Simulation summary

At the HSE06 level, the (010) surface of CoSn4 (Ccce) (5.7 Å film) shows a calculated bandgap energy of 0.00 eV.

At the LDA level, the hexagonal lanthanum sesquioxide (10-11) surface (P-3m1, #164) (11.8 Å film) shows an electron affinity χ of 1.43 eV. Experiment gives La2O3 (P-3m1) an electron affinity of 1.9 eV.

According to r²SCAN+rVV10, a neutral S self-interstitial in ordered W₀.₇₅Mo₀.₂₅S₀.₅Se₁.₅ (P-6m2, #187) (36-atom cell) has a largest displacement of a host atom of 1.505 angstrom.

According to r²SCAN, a neutral O interstitial in PtNi6Sn (P-6m2) (24-atom cell) has a largest displacement of a host atom of 0.401 angstrom.

According to PBEsol, La4PdPtN4 (Cmmm) has a formation energy of -1.33 eV atom⁻¹.

At the r²SCAN level, the TaCrAlC (10-10) surface (P6₃mc, #186) (7.7 Å film) shows a mean NN distance of 2.188 angstrom, a vertical distance between the film's topmost and bottommost nuclei of 6.898 angstrom and a smallest interatomic separation of 1.938 angstrom.

According to r²SCAN+SOC, the (110) surface of TiSnS3Se (Imm2) (10.1 Å film) has an electron affinity χ of 5.14 eV.

According to PBEsol, a neutral W-on-Mg antisite in Mg2WPd9 (P4/mmm) (48-atom cell, from the pure elements) has a formation enthalpy of 0.82 eV.

According to r²SCAN, the Ba₄Mg₅La (110) surface (P4/mmm, #123) (8.9 Å film) has a surface energy γ of 0.50 J m⁻².

At the PBEsol level, the Ca₂YAg (110) surface (P4mm, #99) (7.7 Å film) shows a vacuum work function of 2.89 eV.

According to OFR2, Te-site Bi (site 4 of 6) in BeHg₂Te₃ (P3m1, #156) (1 in 24) (remark: doubtful: the moment doesn't fit the electron count, so bands are partly filled on this k-mesh) has a total magnetic moment per cell of 0.729 Bohr magnetons and a largest atomic spin magnetic moment of 0.124 Bohr magnetons.

According to r²SCAN+rVV10, Sb-site Ge in Sr₃BSbO₃ (P6₃/mmc, #194) (1 in 6) has a calculated largest Eg near the Fermi energy of 1.819 eV and a calculated HOMO-LUMO energy gap ΔEHL of 0.000 eV.

According to EAM (force field), Co₂Pt₂NiAl (P4mm, #99) (remark: doubtful: it relaxed to a cell whose proportions differ from the given one's by over 8%) has a lowest optical-branch frequency at the BZ center (negative for an imaginary mode) of 61.42 1/cm.

According to HSE06, L12 MnPt₃ (Pm-3m, #221) has a N(E) within ~0.4 eV of EF of 0.507 states/eV per atom, a spin polarization ratio near the Fermi energy of 7.09 % and a largest atomic spin magnetic moment of 4.339 Bohr magnetons. Measurements on MnPt3 (Pm-3m) find an ordered moment of 3.6 μB (for Mn, 77 K, neutron diffraction with magnetization).

At the PET-OMat-S (machine-learned potential) level, IrNiPd₄ (Amm2, #38) shows a volume per atom of 14.5 Å3/atom.

According to r²SCAN, Fe2Pt3Ni3 (Pmmm) has a lattice parameter along the a axis of 3.642 angstrom, a lattice parameter b of 3.767 angstrom and a c-axis lattice parameter of 7.521 angstrom.

According to B3LYP, Y2CN2O2 (P-3m1) has a calculated largest Eg near the Fermi energy of 5.490 eV and a calculated HOMO-LUMO energy gap ΔEHL of 5.490 eV.

At the PBEsol level, the MgAgCl₃ (11-20) surface (R-3, #148) (13.0 Å film) shows an ionisation energy of 6.94 eV.

According to optB88-vdW, the IrPdSi₂ (010) surface (P2₁/m, #11) (10.5 Å film) has a N(E) within ~0.2 eV of EF of 0.377 states/eV per atom.

At the PBEsol level, Ir-site Pt in TiIrCo₆ (P4/mmm, #123) (1 in 4) shows a lattice parameter along the a axis of 3.536 angstrom, a c-axis lattice parameter of 7.185 angstrom, an avg. dopant–NN distance (12 neighbors) of 2.520 angstrom and a per-atom volume change ΔV/V0 of 1.695 %.

According to r²SCAN, Hf₃SnO₈ (P-43m, #215) (remark: doubtful: two programs disagree under PBEsol) has a lattice parameter along the a axis of 5.081 angstrom.

According to HSE06, the Ba₄Mg₅Y (110) surface (P4/mmm, #123) (8.7 Å film) (remark: doubtful: it includes the strain energy of another functional's geometry) has a surface energy γ of 0.49 J m⁻².

At the HISS level, a neutral Si antisite on the Ge site (site 3 of 7) in ordered Ge₁.₇₅Si₀.₂₅C (P3m1, #156) (36-atom cell) shows a N(E) within ~0.4 eV of EF of 0.117 states/eV per atom.

At the PBEsol level, AgCu₂VSe₄ (P-42m, #111) shows a calculated largest Eg near the Fermi energy of 0.653 eV and a calculated HOMO-LUMO energy gap ΔEHL of 0.653 eV.